DFT results

At the r²SCAN level, Hg3In2O6 (C2/m) (no spin) shows a calculated minimum direct band gap of 1.62 eV.
At the HSE level, Ba2HfTe4 (Pbam) shows a calculated minimum direct band gap of 1.05 eV and a calculated electronic band gap Eg with SOC included of 0.83 eV.
According to HSE, As2Cu5LiS8 (Pm) has a calculated minimum direct band gap of 1.15 eV and a calculated electronic band gap Eg with SOC included of 1.14 eV.
According to HSE, CuHTe (P213) has a calculated minimum direct band gap of 2.23 eV.
At the HSE level, Cd2Zr3O8 (C2/m) shows a calculated minimum direct band gap of 4.96 eV.
At the HSE level, BeCu2GeSe4 (I-42m) shows a calculated minimum direct band gap of 0.78 eV and a calculated electronic band gap Eg with SOC included of 0.63 eV.
According to r²SCAN, NbO8TlV2 (Pbcm) has a calculated minimum direct band gap of 2.58 eV.
At the HSE level, PbCe2ThGe4O16 (P1) shows a calculated minimum direct band gap of 2.36 eV.
Experimentally, O8V2Zn3 (Cmce) has a band gap of 2.96 eV (powder, UV-vis absorption edge with integrating sphere). According to r2SCAN+U, O8V2Zn3 (P4332) has a calculated minimum direct band gap of 3.11 eV.
At the HSE level, As2GeSe (Pmc21) shows a calculated minimum direct band gap of 0.36 eV.
At the HSE level, DyY3S6 (P21/m) (remark: 4f levels left out) shows a calculated minimum direct band gap of 1.94 eV and a calculated electronic band gap Eg with SOC included of 1.93 eV.
According to HSE, Ge3LiP3 (P4/m) has a calculated minimum direct band gap of 2.00 eV.
At the HSE level, As2NiO6 (P42/mnm) shows a calculated minimum direct band gap of 2.40 eV and a crystallographic density Dx of 6.05 g/cm³.
At the HSE level, IrNNa2 (P3112) shows a calculated minimum direct band gap of 0.15 eV and a calculated electronic band gap Eg with SOC included of 0.00 eV.
According to HSE, MgPbSe2 (R-3m) has a calculated minimum direct band gap of 1.31 eV and a calculated electronic band gap Eg with SOC included of 0.49 eV.
According to HSE, Mo2NiO7 (P-1) has a calculated minimum direct band gap of 3.73 eV, a calculated electronic band gap Eg with SOC included of 3.62 eV, a crystallographic density Dx of 5.08 g/cm³ and an energy relative to competing phases of 66 meV/atom.